Simulation summary

(0001) Y2O3 surface (space group R-3c), 5.1 Å film by HSE06 -> calculated minimum direct energy gap 3.480 eV; vs observed: bulk Y2O3 (cubic, Ia-3): band gap 5.6 eV
GaAl3As2SbP (space group Pm) by LDA -> calculated widest gap in the density of states around E_F 0.651 eV, calculated gap between the highest occupied and lowest unoccupied levels 0.651 eV
TaGe2 (space group P3212) by r²SCAN -> average DOS within approximately ±0.4 eV of the Fermi level 0.301 states/eV per atom
Cs2ZnS2O6 (space group R-3m) by PW91 -> electron effective mass m* 0.54 m_e
(010) Cd2ZnTe3 surface (space group Imm2), 6.7 Å film by optB88-vdW -> valence band maximum below the vacuum level 5.21 eV
Fe3NiSi2 (space group Amm2) by PBEsol -> calculated band gap 0.00 eV
Bi2Sb2Se3Te3 (space group Pm) by PET-MAD-S 1.6+D3(BJ) (machine-learned potential) -> formation energy from the elements -0.28 eV/atom
phenacite-type Ge3N4 by PBEsol (remark: doubtful: it includes the strain energy of another functional's geometry) -> formation energy from the elements -0.20 eV/atom; vs observed: Ge3N4 (phase not stated): formation enthalpy -61.9 kJ/mol, or -0.0917 eV/atom (298 K)
MnP-type NiSi (space group Pnma), (100) surface, 10.2 Å film by PBEsol -> surface formation energy 2.42 J/m²
ScNbCo2Sb2 (space group R3m), (11-20) surface, 8.3 Å film by PBE -> conduction band minimum below the vacuum level 3.97 eV
ZrTiSnSe6, neutral Se vacancy defect (next to 1 Sn and 2 Zr) in a sheet, 27-atom cell by LDA -> calculated gap between the highest occupied and lowest unoccupied levels 0.000 eV
MgCdTe2 (space group P3m1) by HSE06@PBE -> calculated band gap 1.95 eV
La2Ti2O7 (space group Cmc21) by HSE03 -> calculated widest gap in the density of states around E_F 4.143 eV, calculated gap between the highest occupied and lowest unoccupied levels 4.143 eV; vs observed: La2Ti2O7 (monoclinic perovskite, P21): band gap 3.8 eV
WMoSi4, (100) slab, about 8 Å thick ({001} on the underlying tetragonal axes), with As for the outermost Si by PBEsol -> work function φ 4.79 eV
MnP-type NiGe by LDA (remark: doubtful: it includes the strain energy of another functional's geometry) -> formation energy from the elements -0.39 eV/atom
Pd6ZnPb (space group P4/mmm), neutral Pd vacancy defect (site 2 of 2), 32-atom cell by PBEsol -> average DOS within approximately ±0.4 eV of the Fermi level 0.789 states/eV per atom
TiNb2CN2 (space group P-3m1), neutral H interstitial, 24-atom cell, from the pure elements by PBE -> E_f 1.98 eV
(010) WIrO4 surface (space group Cmmm), 13.4 Å film by PBEsol -> surface formation energy 1.04 J/m²
(111) bcc Fe surface (space group Im-3m), 8.2 Å film by PBEsol -> work function φ 3.91 eV; vs observed: work function 4.81 eV ((111) face)
CsRb (space group P4/mmm) by PBE -> average DOS within approximately ±0.4 eV of the Fermi level 1.022 states/eV per atom
GaAl2N3 (space group Cmc21), substitutional Mg impurity at the Ga site, 1 in 4 by PBEsol -> calculated widest gap in the density of states around E_F 3.118 eV, calculated gap between the highest occupied and lowest unoccupied levels 0.000 eV; vs observed: GaAl2N3 (alloy, P63mc): band gap 4.87 eV (film, optical transmittance and reflectance)
Li2InGa2As (space group P3m1) by PBEsol -> lattice constant a 4.391 angstrom, lattice parameter c 6.870 angstrom
YCl (space group R-3m), 2D sheet, 2 layers by PBE+D3(BJ) -> work function φ 4.76 eV
Sc3InO6 (space group R3) by MACE-MPA-0 (machine-learned potential) -> V/N 12.3 Å³/atom
Ge2Sb2Se5 (space group P-3m1), 2D sheet, 2 layers by LDA -> calculated minimum direct energy gap 0.261 eV
Co9Cu (space group Amm2), (010) surface, 18.8 Å film by LDA -> magnetic moment 1.46 μB/atom
TiNi2AuZn2 (space group P4mm), (110) surface, 6.3 Å film by PET-OMat-S (machine-learned potential) -> surface formation energy 1.40 J/m²
Si3Ge5 (space group P-43m) by PBE -> calculated band gap 0.24 eV
PtAgCu2 (space group Pmm2) by PBEsol -> formation energy from the elements 0.00 eV/atom
BaMn2P2, (101) slab, about 11 Å thick, with As for the outermost P by PBE -> magnetic moment 0.78 μB/atom
(11-20) ZrN surface (space group P63/mmc), 11.1 Å film by WC (remark: doubtful: it includes the strain energy of another functional's geometry) -> surface formation energy 2.77 J/m²
B3AlP4 (space group P-4m2), neutral P-on-B antisite (site 2 of 2), 32-atom cell by PBEsol -> average outward movement of the atoms coordinating the defect site 0.196 angstrom, maximum host-atom displacement 0.197 angstrom